First-principles data

r2SCAN run on CaPd2Au4 (space group I4/mmm) finished: resistivity at 300 K = 12.1 μΩ cm
r2SCAN run on Hf2AlSi2 (space group C2/m) finished: lattice constant a = 6.767 Å, lattice constant b = 7.752 Å, lattice constant c = 3.839 Å, density = 8.812 g/cm³, mean distance to the nearest neighbour = 2.555 Å, mean distance from Si to its 9 nearest neighbours = 2.668 Å
LDA run on Rb2Na2SeTe (space group P4mm) finished: shear modulus (Hill average) = 10.21 GPa, Young's modulus (Hill average) = 26.61 GPa, elastic constant C11 = 41.24 GPa, elastic constant C12 = 8.54 GPa, elastic constant C13 = 17.35 GPa
HSE06 run on Sn4Ge3Pb2Si (space group R3m) finished: theoretical band gap = 0.00 eV
PBEsol run on ScGa2 (space group P6/mmm) finished: density = 5.980 g/cm³, mean distance to the nearest neighbour = 2.625 Å, lattice constant a = 4.266 Å, lattice constant c = 3.249 Å, mean distance from the Ga site to its 3 nearest neighbours = 2.463 Å
SCAN run on γ-MgH2 (space group Pbcn), started as Pbcn (remark: doubtful: it includes the strain energy of another functional's geometry) finished: formation energy = -0.28 eV per atom [expt.: MgH2 (rutile type, P42/mnm): formation enthalpy -74.5 kJ/mol (298 K)]
r2SCAN run on V5Al (space group P4/mmm) finished: density = 5.733 g/cm³, mean distance to the nearest neighbour = 2.563 Å, lattice constant a = 3.061 Å, lattice constant c = 8.707 Å, mean distance from the V site to its first shell of neighbours = 2.706 Å
PBEsol run on Fe2SnSi3 (space group I4mm) finished: bulk modulus = 160 GPa
PET-MAD-S 1.6 (machine-learned potential) run on HfVAl2 (space group I4/mmm) finished: volume = 16.5 Å³ per atom
BLYP run on ScAlF6 (space group Fm-3m) finished: theoretical band gap = 6.56 eV
r2SCAN run on Ti6SeO5 (space group P-62m), under biaxial strain of +1% in the (10-10) plane finished: volume = 11.0 Å³ per atom
vdW-DF-C09 run on Cu2CdGeSe2S2 (space group P1) finished: energy of mixing from Cu2CdGeSe4 and Cu2CdGeS4 in the I-4 structure = -0.178 meV/atom
HSE06 run on AgCuHgSnTe4 (space group I-4), at 8 GPa finished: theoretical smallest direct gap = 0.555 eV
LAK run on silver selenogallate (space group P-4m2), +0.8% uniaxial strain parallel to [110] finished: volume = 26.3 Å³ per atom [expt.: unstrained AgGaSe2 (I-42d): volume 24.42 Å³/atom (diffraction)]
r2SCAN+rVV10 run on Rh2CuNi3 (space group Cmmm) finished: density of states within about 0.2 eV of the Fermi level = 1.083 states/eV per atom, spin polarisation near the Fermi level = -53.58 %, largest spin moment on one atom = 0.892 μB
r2SCAN run on NbRuIr2 (space group P4/mmm) finished: formation energy = -0.54 eV per atom
r2SCAN run on Au3AgCu2 (space group P4/mmm), cell parameters taken from Pd3AgCu2 finished: resistivity at 300 K = 2.2 μΩ cm
r2SCAN run on AgBi3S6 (space group P-1), [010] axis strained by +1.6%, remaining dimensions unchanged finished: energy relative to the unstrained cell = 2.200 meV/atom, uniaxial stress, positive in tension = 1.768 GPa
PBEsol run on SrCuGe2 (space group R-3m) finished: density of states within about 0.2 eV of the Fermi level = 0.304 states/eV per atom, mean Fermi velocity = 7.384 10⁵ m/s, shear modulus (Hill average) = 27.30 GPa, Young's modulus (Hill average) = 71.51 GPa, elastic constant C11 = 116.7 GPa, elastic constant C12 = 51.01 GPa
r2SCAN run on dialuminum trisulfide (space group Imm2) finished: bulk modulus = 36 GPa
PBEsol run on Y2In3Ga3N8 (space group P3m1) (remark: doubtful) finished: static dielectric constant = 13.5
WC run on BeCdSe2 (space group P-4m2), under biaxial strain of +0.5% in the (001) plane finished: energy relative to the unstrained cell = 0.247 meV/atom, mean in-plane stress, positive in tension = 0.376 GPa
HSE06 run on SrNiRuGe2 (space group I-4m2) finished: elastic constant C33 = 88.91 GPa, elastic constant C44 = 66.89 GPa, Poisson's ratio (Hill average) = 0.212, longitudinal speed of sound in a polycrystal = 4.806 km/s, transverse speed of sound in a polycrystal = 2.906 km/s, elastic Debye temperature = 362.4 K
MACE-MPA-0 (machine-learned potential) run on LaAu3Cu2 (space group P6/mmm) finished: shear modulus (Hill average) = 32.07 GPa, Young's modulus (Hill average) = 86.55 GPa, elastic constant C11 = 137.8 GPa, elastic constant C12 = 75.58 GPa, elastic constant C13 = 73.87 GPa, elastic constant C33 = 139.3 GPa